Computed values

1. spinel CdCr$_{2}$S$_{4}$ [Fd-3m, cubic]: DFT-PBE (remark: without LO-TO splitting) highest phonon wavenumber at q = 0 (without LO–TO splitting) 367 cm^-1; vs experiment: highest zone-centre phonon 396 cm⁻¹ (cubic spinel, single crystal, Raman scattering)
2. intermetallic NaZn$_{2}$ [P6/mmm, hexagonal]: DFT-PBEsol lattice parameter a 4.606 angstrom, c 2.946 angstrom, D$_{calc}$ 4.716 g/cc, average nearest-neighbor distance ⟨d$_{NN}$⟩ 2.755 angstrom, shortest Na nearest-neighbour distance 2.946 angstrom, longest Na–X distance (X = first-shell neighbor) 3.040 angstrom
3. Ba2SnTiO6 [P4/mmm], started as Pmmm: DFT-PBE ΔE relative to P4/mmm 0.00 meV atom⁻¹
4. intermetallic Mn$_{2}$FePtNi$_{4}$ [Pmm2, orthorhombic]: DFT (LDA) magnetization M 1.19 μ_B/atom